Within r²SCAN, AcIr$_3$Ga$_2$ in P6/mmm, hexagonal is found to have a spectral width of the hyperbolic region of 0.00 eV, a C* value in CIELAB colour space of 2, a CIE 1976 lightness (L*) of 80, an a* (+ red, − green) of 2, a b* (yellowness/blueness) of 0.0 and a minimum principal-axis plasma energy ħω_p,min of 3.58 eV.
Within HSE, Ag2HgSiSe4 in I-42m is found to have a calculated bandgap energy of 0.89 eV.
The (10-10) surface of ThSi2 in P6/mmm was studied in r²SCAN, where its workfunction equals 4.39 eV.
Within r²SCAN+rVV10, RuMo2Se4 in P-1 is found to have a volumetric mass density of 6.81 g/cm^3, a signed distance to the hull of all other phases (positive above) of -14 meV per atom and an E$_{coh}$ of 4.87 eV/atom.
Within rev-vdW-DF2, Bi$_4$SeS$_2$ in R-3m, rhombohedral is found to have an E$_{form}$ of -0.26 eV/atom.
In$_7$AlP$_8$ in F-43m, cubic was studied in r²SCAN+rVV10, where its average volume per atom equals 24.8 Å^3/atom.
Within r²SCAN, from the optical spectrum, Pd$_4$Zn$_9$ in I-42m, tetragonal is found to have an intraband plasma frequency of 4.69 eV.
Within r²SCAN+rVV10, BiInTa$_2$O$_8$ in P-1, triclinic is found to have an E$_{form}$ of -2.55 eV/atom.
Al2TeS2 in I41md was studied in r²SCAN+rVV10, where its volumetric mass density equals 3.24 g/cm^3, its signed distance to the hull of all other phases (positive above) equals -8 meV per atom and its E$_{coh}$ equals 4.25 eV/atom.
The (10-11) surface plane of anti-NiAs-type RhB was studied in r²SCAN, where its workfunction equals 5.24 eV.
Within r²SCAN, RbRh2As2 in I4/mmm is found to have a bulk elastic modulus of 52 GPa.
CuAu-type InGaP$_2$ was studied in r²SCAN+rVV10, where its shear modulus equals 43 GPa and its modulus of elasticity equals 110 GPa.
Y3ZnS2 in Immm was studied in anisotropic Eliashberg theory in r²SCAN, where its r2SCAN superconducting critical temperature from the anisotropic Eliashberg equations with any spin–orbit coupling (SOC) correction applied equals 0.0 K.
Within r²SCAN, K$_2$Zn$_3$O$_4$ in C2/c, monoclinic is found to have a LTC in the direction of easiest heat flow at 300 K from the phonon Boltzmann equation at the r2SCAN level of 3.53 W m⁻¹ K⁻¹.
Pm$_6$CdIn$_5$ in Immm, orthorhombic was studied in r²SCAN, where its shear modulus equals 26 GPa and its modulus of elasticity equals 67 GPa.
Within HSE, CaThNb$_2$O$_8$ in C2, monoclinic is found to have a calculated bandgap energy of 5.33 eV.
Within anisotropic Eliashberg theory in r²SCAN, Y$_2$Pt$_3$Ga$_5$ in Cmc2$_1$, orthorhombic is found to have an anisotropic Eliashberg T$_c$ (r2SCAN) of 1.4 K.
Within r²SCAN, LiAgGa in P-6m2, hexagonal is found to have a volumetric mass density of 6.22 g/cm^3, a signed distance to the hull of all other phases (positive above) of 48 meV per atom, an E$_{coh}$ of 2.64 eV/atom and an electronic DOS g(E$_F$) of 0.34 per eV per atom.
Within r²SCAN, Ra$_3$Ga$_3$N$_5$ in C2/c, monoclinic is found to have a volumetric mass density of 7.82 g/cm^3, a signed distance to the hull of all other phases (positive above) of 1 meV per atom and an E$_{coh}$ of 3.93 eV/atom.
Within r²SCAN+rVV10, Rb$_4$P$_2$Se$_9$ in C2/c, monoclinic is found to have a volumetric mass density of 3.86 g/cm^3, a signed distance to the hull of all other phases (positive above) of -6 meV per atom and an E$_{coh}$ of 3.11 eV/atom.
TlCu5V3O13 in P-1 was studied in r²SCAN+U, where its phonon mean free path at 50% cumulative lattice thermal conductivity at 300 K (BTE, r2SCAN+U) equals 3.9 nm and its four-phonon scattering fraction for heat-carrying modes at 300 K from the Boltzmann transport equation with r2SCAN+U equals 16.6 %.
orthorhombic CaTiO3 in Pnma (wavelength: 589) was studied in HSE06 with independent particles, where its optical absorption coefficient at 589 nm (HSE06 bands) equals 0 per μm, its electronic contribution to the relative permittivity from HSE06 bands at the independent-particle level equals 4.63 and its constringence from HSE06 hybrid-functional bands equals 21.3. Measurements on CaTiO3 (Pnma) find an electronic permittivity of 6 (from n squared).
Fe$_{13}$Si$_2$ in P-1, triclinic was studied in r²SCAN, where its middle principal plasma frequency normalised by the highest equals 0.96, its α$_{sol}$ (flat surface) equals 38 %, its light transmittance τ$_v$ of a layer of thickness 200 nm under daylight illumination equals 0.00 %, its localised surface plasmon Q factor (−ε$_1$/ε$_2$) for 555 nm light equals 0.11, its reflectance R at λ = 555 nm equals 54 % and its difference in %R between polarizations (λ = 555 nm) equals 2 points.
The (10-10) surface plane of La$_2$In in P6$_3$/mmc, hexagonal was studied in GGA-PBEsol, where its surface energy equals 0.90 J m⁻².
NaCuTe in P4/nmm, tetragonal was studied in HSE06+D3, where its average volume per atom equals 20.9 Å^3/atom. Experiment gives NaCuTe (P4/nmm) a volume of 22.73 Å³/atom (diffraction).
Within r²SCAN+U, BaNiO3 in P6_3cm is found to have a net spin moment of 0.00 μ_B/atom.
Within r²SCAN, La4Ti3O12 in R-3 is found to have a shear modulus of 78 GPa and a modulus of elasticity of 202 GPa.
Within r²SCAN, Al6ErFe6 in Immm is found to have a shear modulus of 89 GPa and a modulus of elasticity of 213 GPa.
rock-salt GaTe in Fm-3m was studied in r²SCAN+rVV10, where its bulk elastic modulus equals 57 GPa. Measurements on GaTe (C2/m) find a bulk modulus of 30 GPa (lattice constants under pressure).
PbZrO$_4$ in I4$_1$/a, tetragonal was studied in r²SCANh, where its high-frequency relative permittivity equals 5.49, its lowest Γ-point optical vibrational wavenumber equals 27 1/cm and its highest optical phonon frequency for q → 0 including the nonanalytic term equals 684 1/cm.
Ca$_2$PtN$_2$ in I4/mmm, tetragonal was studied in HSE (remark: without spin-orbit coupling), where its assured m*$_{DOS}$,h (HSE06) equals 1.25 m_0.
IrVO5 in C2/c was studied in r²SCAN+U, where its net spin moment equals 0.00 μ_B/atom.